Computed values

Formula & Symmetry & System & Theory & Remark & Result & observed \\
\hline
intermetallic Ti$_{6}$Fe$_{7}$ & R$\bar{3}$m & - & GGA-PBEsol & - & N(E) within ~0.4 eV of E$_{F}$ 1.156 states/eV per atom; degree of spin polarisation around E$_{F}$ 1.50 %; maximum site-projected spin moment 1.132 μ_B & - \\
AsFCl2 & Cm & at 4 GPa & PBEsol+D3(BJ) & - & directionally averaged hole effective mass (harmonic mean) 1.126 m0 & - \\
intermetallic Cu$_{4}$Ru$_{2}$NiAl$_{9}$ & P4mm & - & r²SCAN & - & formation enthalpy -0.38 eV/atom & - \\
intermetallic Ir$_{5}$Pd & P4/mmm & - & MACE-MPA-0 (machine-learned potential) & - & formation enthalpy 0.03 eV/atom & - \\
gallium aluminum phosphide Ga$_{2}$AlP$_{3}$ & Cm & at 3 GPa & WC & doubtful & m$_{e}$* 0.27 m0 & - \\
VRu3 & Pm-3m & - & MS-PBEl & - & N(E) within ~0.2 eV of E$_{F}$ 1.126 states/eV per atom; avg. Fermi velocity v$_{F}$ 4.512 10⁵ m/s & - \\
CdZnGeO4 & P2/m & - & r²SCAN & - & median photon energy hν for optical transitions 9.312 eV & - \\
AuIn$_{5}$S$_{4}$Se$_{4}$ & P$\bar{4}$2m & - & GGA-PBEsol & - & atomic volume 25.8 Å³/atom & - \\
CuAl2-type FeGe$_{2}$ & - & - & HISS & - & N(E) within ~0.2 eV of E$_{F}$ 0.198 states/eV per atom; degree of spin polarisation around E$_{F}$ 35.85 %; maximum site-projected spin moment 2.536 μ_B & ordered moment 1 μB (for Fe, 4.2 K, approximate) \\
nickel selenide NiSe$_{2}$ & R$\bar{3}$m & - & rVV10 & - & density 5.767 g/cc; mean nearest-neighbour (NN) spacing 2.433 angstrom; lattice parameter a 3.633 angstrom; average distance from the Se site to its 3 nearest neighbors 2.433 angstrom & NiSe2 (pyrite, Pa-3): density 6.72 g/cm³ (powder, 298 K, pycnometry) \\
manganese cobalt indium nitride MnCo$_{2}$InN & P4/mmm & -0.8% uniaxial strain along [001] & r²SCAN & - & N(E) within ~0.2 eV of E$_{F}$ 0.453 states/eV per atom; degree of spin polarisation around E$_{F}$ -55.16 %; maximum site-projected spin moment 3.314 μ_B & - \\
magnesium vanadium oxide MgV$_{2}$O$_{5}$ & Cmcm & - & HLE17 & - & calculated band gap 1.67 eV & - \\
CoAs$_{2}$O$_{6}$ & P$\bar{3}$1m & - & r²SCAN & - & elastic modulus C$_{44}$ 60.32 GPa; maximum site-projected spin moment 2.736 μ_B; Hill-averaged Poisson ratio 0.288; isotropic aggregate V$_{P}$ 7.109 km s⁻¹; v$_{t}$ (polycrystal) 3.881 km s⁻¹; θ$_{D}$^el 600.5 K & ordered moment 2.66 μB (for Co, low-temperature neutron powder diffraction) \\
intermetallic Fe$_{3}$Pd$_{2}$Pt$_{4}$Ni$_{3}$ & P2/m & - & PET-OMat-S (machine-learned potential) & without LO-TO splitting & maximum zone-center phonon frequency (no LO-TO splitting) 231 cm-1 & - \\
LiPbCoH6 & P3m1 & - & HSE & - & m$_{e}$* 0.90 m0 & - \\
intermetallic MnCo$_{3}$Pd$_{2}$Ni$_{2}$ & P$\bar{4}$m2 & - & PBEsol+DMFT & - & maximum dynamically screened moment of a d shell in the paramagnetic state 3.682 μ_B; max. d-shell μ$_{inst}$ 3.817 μ_B & - \\